Calculated properties

When BaAuPb3 in I4mm is calculated with HSE, the calculated electronic band gap is 0.00 eV.

We ran Stillinger-Weber (force field) on Zn3S2Te in P6_3mc and found that its cell volume per atom is 22.9 Å³ per atom.

We ran HSE on Pt3NbS8 in P-3m1 (remark: doubtful: it includes the strain energy of another functional's geometry) and found that its ΔHf is -0.50 eV/atom.

We ran AM05 on Sr2Sb2O5 in C2/m and found that its cell volume per atom is 17.9 Å³ per atom.

When Zr3Zn in P-6m2 is calculated with WC, the average DOS within approximately ±0.2 eV of the Fermi level is 0.924 states/eV per atom and the avg. Fermi velocity vF is 3.338 10⁵ m/s.

When Sn2Ta2O7 in C2/m is calculated with r²SCAN, the frequency of the highest optical mode at Γ in the computed cell is 839.3 1/cm.

We ran PET-OMAD-S (machine-learned potential) on MgSr4Se5 in R-3m (remark: without LO-TO splitting) and found that its ω_max(Γ) is 253 1/cm.

When Ga7P2As3Sb2 in R3m is calculated with GFN1-xTB (tight binding) (remark: without LO-TO splitting), the ω_max(Γ) is 319 1/cm.

We ran MS2 on Al2BAs3 in P3m1 (-1% uniaxial strain along [0001]) and found that its E_strain is 1.116 meV per atom and its uniaxial stress (tension positive) is -1.891 GPa.

We ran r²SCAN on NaBr in P42/mnm and found that its ΔHf is -1.79 eV/atom. As measured, NaBr (Fm-3m) has a formation enthalpy of -1.871 eV/atom (compiled standard enthalpy).

When CuIrW2 in Cmmm is calculated with GGA-PBEsol (remark: doubtful), the avg. Fermi velocity vF is 4.542 10⁵ m/s.

When ZnPtAuHf in F-43m is calculated with WC, the average DOS within approximately ±0.2 eV of the Fermi level is 0.478 states/eV per atom and the avg. Fermi velocity vF is 6.942 10⁵ m/s.